Computed values

We ran revPBE on SnGe2C3 [Cc] (Cc site ordering) (remark: doubtful: it includes the strain energy of another functional's geometry) and found that its formation energy from the elements is 0.5 eV/atom.

We ran LDA on the Ru-Ni compound RuNi [R-3m] and found that its atomic volume is 12 Å^3/atom.

We ran r²SCAN on GeSi3O8 [C2] (+1.2% isotropic strain within the (001) plane) and found that its d_max from O to its first coordination shell is 1.739 Å.

When Hf2ZrSnO8 [Amm2] is calculated with PBE, the atomic volume is 12 Å^3/atom.

We ran rev-vdW-DF2 on Mg2CuO2Cl2 [I4/mmm] and found that its atomic volume is 15 Å^3/atom.

When TaNb2N3 (tantalum niobium nitride) [I4/mmm] is calculated with PET-OMAD-S (machine-learned potential), the formation energy from the elements is -1.2 eV/atom.

We ran PBE on tetragonal SrC2 [I4/mmm] (ε_[110] = +1.5%, uniaxial) (remark: without LO-TO splitting) and found that its highest Γ-point phonon frequency is 1860 cm⁻¹. Experiment gives unstrained SrC2 (I4/mmm) a highest zone-centre phonon of 1852 cm⁻¹ (Raman).

When the Ru-Co-Ni compound RuCoNi [I4mm] is calculated with SCAN (remark: doubtful), the magnetization M is 0.9 μB/atom.

When BaSrRu2O6 [Pmma] (Pmma order with 33% unlike pairs) is calculated with r²SCAN (remark: doubtful: it includes the strain energy of another functional's geometry), the formation energy from the elements is -2.0 eV/atom.

We ran rVV10 on GeBi2Sb2Te7 [P3m1] and found that its lattice constant a is 4.418 Å, its lattice parameter c is 24.10 Å, its volumetric mass density is 6.635 g/cm³ and its average distance from each atom to its closest neighbor is 3.095 Å.

When Heusler MnCo2Ge is calculated with LDA, the single-crystal elastic constant C12 is 204.1 GPa, the single-crystal elastic constant C44 is 146.5 GPa, the maximum spin magnetic moment on a single atom is 2.880 μB, the Poisson's ratio from the Hill-averaged bulk and shear moduli is 0.314, the aggregate compressional wave velocity VP is 6.460 km/s and the S-wave velocity of the polycrystalline material is 3.364 km/s. When MnCo2Ge (Fm-3m) is measured, the ordered moment is 3.6 μB (L21, for Mn).

When the Eu-Au-In-Ga compound EuAuIn4Ga [Pnma] is calculated with PBE+U, the maximum spin magnetic moment on a single atom is 6.750 μB.

When the Mn-Fe-Pd-Pt compound MnFe2Pd4Pt5 [Pmm2] (+2% axial strain along [010] at fixed cross-section) is calculated with PBE, the D(E) averaged from about 0.4 eV below to about 0.4 eV above EF is 0.866 states/eV per atom, the spin polarization near the Fermi level is -22.44 % and the maximum spin magnetic moment on a single atom is 3.937 μB.

We ran PBE+U on Ag5Sb2Ni3O10 [P-1] and found that its lattice constant a is 5.523 Å, its cell length b is 6.788 Å and its lattice parameter c is 8.362 Å.

When Cd2SSe [R3m] (R3m chemical order, 12% hetero-pairs) is calculated with SevenNet-l3i5 (machine-learned potential), the atomic volume is 28 Å^3/atom.

We ran PBE on FeNi2 [Cmmm] and found that its volumetric mass density is 8.568 g/cm³, its average distance from each atom to its closest neighbor is 2.501 Å, its lattice constant a is 3.538 Å, its cell length b is 10.69 Å and its lattice parameter c is 3.552 Å. When FeNi2 (awaruite, Pm-3m) is measured, the density is 8.1 g/cm³ (natural mineral, specific gravity, minor Co, S and SiO2).

We ran optB88-vdW on NbMoN2Br2 [P-6m2] (cell parameters taken from NbMoN2I2) and found that its D(E) averaged from about 0.2 eV below to about 0.2 eV above EF is 0.894 states/eV per atom.

When Hf2ZrNb2N5 [R-3m] (-2% biaxial strain in the (0001) plane) is calculated with MACE-MPA-0 (machine-learned potential), the atomic volume is 11 Å^3/atom.

When MnNi3 [P4/mmm] is calculated with r²SCAN (remark: doubtful), the D(E) averaged from about 0.4 eV below to about 0.4 eV above EF is 1.163 states/eV per atom.

When Mn2AlB2 MAB phase is calculated with PBEsol, the formation energy from the elements is -0.5 eV/atom.

We ran optB88-vdW on Sn2Si3C4Ge [R3m] (at p = 3 GPa) and found that its atomic volume is 15 Å^3/atom.

When the La-Ag-Ga compound LaAgGa3 [I-4m2] is calculated with PET-MAD-S 1.6 (machine-learned potential), the frequency of the lowest Γ-point optical mode (negative values denote imaginary frequencies) is 39.26 cm⁻¹.

When MgZnO2 (magnesium zinc oxide) [P3m1] (-4.5% isotropic strain within the (0001) plane) is calculated with SevenNet-l3i5 (machine-learned potential), the strain energy per atom is 33.77 meV per atom and the avg. in-plane stress (+ = tension) is -10.26 GPa.

When alpha-PbO2-type ZnF2 is calculated with PBE, the formation energy from the elements is -2.3 eV/atom. Experimentally, ZnF2 (TiO2 type) has a formation enthalpy of -764 kJ/mol.

We ran HSE06@PBE on TlInSeTe [Ima2] and found that its calculated minimum vertical band gap is 0.734 eV.

When Pd2Ni2SiGe3 [Pm] (-3% isotropic strain within the (001) plane) is calculated with PET-OMat-S (machine-learned potential), the atomic volume is 15 Å^3/atom.

We ran r²SCAN on TaVO5 (tantalum vanadium oxide) [I4mm] and found that its formation energy from the elements is -2.6 eV/atom.

When NbMnP [Pnma] (-1% uniaxial strain along [010]) is calculated with PBE, the lattice constant a is 6.199 Å, the cell length b is 3.540 Å, the lattice parameter c is 7.183 Å, the volumetric mass density is 7.536 g/cm³, the average distance from each atom to its closest neighbor is 2.389 Å and the shortest Mn–neighbor distance in the first coordination shell is 2.291 Å. As measured, NbMnP (orthorhombic Pnma) has a = 6.166, b = 3.533, c = 7.22 Å (9 K, Pnma setting, diffraction, on the paper's own axes).

We ran PBE+D3(BJ) on VS2 (vanadium sulfide) [P-3m1] ((0001) biaxial strain, ε∥ = +3.6%, ε⊥ = 0) (remark: without LO-TO splitting) and found that its highest Γ-point phonon frequency is 411 cm⁻¹. Measurements on unstrained VS2 (P-3m1) find a highest zone-centre phonon of 390 cm⁻¹ (powder, 5 K, far-infrared absorption in a CsI pellet).

We ran PBEsol on the Ti-V-Cu-Cd compound TiVCu3Cd3 [P4mm] (cell parameters taken from TiVCu3In3) and found that its magnetization M is 0.1 μB/atom.

We ran CHGNet 0.3.0 (machine-learned potential) on Ti3O (titanium oxide) [P312] (+2% isotropic strain within the (0001) plane) and found that its atomic volume is 14 Å^3/atom. Experimentally, unstrained Ti3O (P-31c) has a volume of 13.72 Å³/atom (diffraction).

We ran LDA on In2GaSb2As [Imm2] and found that its atomic volume is 30 Å^3/atom.